We ran DFT (r2SCAN) on Ba2PdZn3Ga4 (space group No. 115) and found that its lattice constant a is 4.533 Å and its lattice constant c is 10.64 Å. We ran DFT-PBEsol on Ba3Au2Zn2As4 (space group No. 12) and found that its lattice constant a is 7.678 Å, its lattice constant b is 4.438 Å, its lattice constant c is 16.40 Å, its density is 7.348 g/cm³, its mean distance to the nearest neighbour is 2.762 Å and its mean distance from Ba to its 12 nearest neighbours is 3.451 Å. We ran DFT (r2SCAN) on Ga substituting for Zn in MgZnS2 (space group P-4m2) (1 in 8) and found that its lattice constant a is 3.925 Å, its lattice constant c is 5.556 Å, its mean distance from the doped site to its 4 nearest neighbours is 2.496 Å and its change in volume per atom is 1.465 %. When breyite (CaSiO3) is calculated with DFT-PBEsol, the lattice constant a is 6.641 Å, the lattice constant b is 6.685 Å and the lattice constant c is 9.259 Å. We ran DFT (r2SCAN) on the point defect Mg_In in 2H-InAs (1 in 24) and found that its lattice constant a is 4.303 Å, its lattice constant c is 7.078 Å, its mean distance from the doped site to its 4 nearest neighbours is 2.601 Å and its change in volume per atom is -0.331 %. When the point defect Mo_Ag in tetragonal AgInS2 (1 in 8) is calculated with DFT (r2SCAN), the lattice constant a is 5.869 Å, the lattice constant c is 11.44 Å, the mean distance from the doped site to its 4 nearest neighbours is 2.321 Å and the change in volume per atom is 0.081 %. We ran DFT (r2SCAN) on the point defect Ga_Sn (next to 3 S, 2 Se and 1 Te) in Sn4S3Se2Te3 (space group No. 8) (1 in 8) and found that its lattice constant a is 13.00 Å, its lattice constant b is 8.203 Å, its lattice constant c is 7.401 Å, its mean distance from the doped site to its 6 nearest neighbours is 2.656 Å and its change in volume per atom is -2.027 %. We ran DFT (r2SCAN) on the point defect Cu_Fe (site 1 of 4) in ScTi3Fe8 (space group No. 160) (1 in 24) (remark: doubtful) and found that its lattice constant a is 4.868 Å, its lattice constant c is 23.92 Å, its mean distance from the doped site to its 6 nearest neighbours is 2.484 Å and its change in volume per atom is 0.139 %. We ran DFT (r2SCAN) on the point defect Rh_Cu in 2H delafossite CuAlO2 (5.56% Rh) and found that its lattice constant a is 2.843 Å, its lattice constant c is 11.34 Å, its mean distance from the doped site to its 2 nearest neighbours is 2.005 Å and its change in volume per atom is 0.239 %. We ran hybrid DFT (HSE06) on SiO2 (space group C2/m) and found that its lattice constant a is 10.41 Å, its lattice constant b is 15.13 Å, its lattice constant c is 8.955 Å and its β of the conventional cell is 105.4 °. When the point defect Bi_Si in BaCaCu2Si2 (space group No. 164) (1 in 8) is calculated with DFT (r2SCAN), the lattice constant a is 4.151 Å, the lattice constant c is 9.358 Å, the mean distance from the doped site to its 3 nearest neighbours is 2.621 Å and the change in volume per atom is 3.263 %. When V3Fe4Ga (space group No. 47) is calculated with DFT (r2SCAN) (remark: doubtful), the lattice constant a is 2.991 Å, the lattice constant b is 4.124 Å, the lattice constant c is 8.201 Å, the density is 7.319 g/cm³, the mean distance to the nearest neighbour is 2.516 Å and the mean distance from V to its 8 nearest neighbours is 2.537 Å. When orthorhombic MgSiN2 (space group No. 33) is calculated with DFT (r2SCAN), the lattice constant a is 5.269 Å, the lattice constant b is 6.447 Å and the lattice constant c is 4.982 Å. As measured, MgSiN2 (Pna21) has a = 5.272, b = 6.473, c = 4.986 Å (300 K, time-of-flight neutron powder diffraction, on the paper's own axes). We ran DFT (r2SCAN) on Al substituting for Ga in Ti4GaN2 (space group Cmcm) (1 in 6) and found that its lattice constant a is 3.110 Å, its lattice constant b is 10.35 Å, its lattice constant c is 10.77 Å, its mean distance from the doped site to its 6 nearest neighbours is 2.604 Å and its change in volume per atom is 0.218 %. We ran DFT (r2SCAN) on the point defect Hf_Nb (4-fold site) in Ba2Nb5O9 (space group No. 123) (20% Hf) and found that its lattice constant a is 4.202 Å, its lattice constant c is 12.28 Å, its mean distance from the doped site to its 4 nearest neighbours is 2.128 Å and its change in volume per atom is 1.373 %. We ran r²SCAN+rVV10 on the point defect P_S (site 2 of 2) in Mo4S2SeTe5 (space group No. 156) (1 in 6) and found that its lattice constant a is 3.429 Å, its lattice constant c is 26.88 Å, its mean distance from the doped site to its 3 nearest neighbours is 2.433 Å and its change in volume per atom is -0.816 %.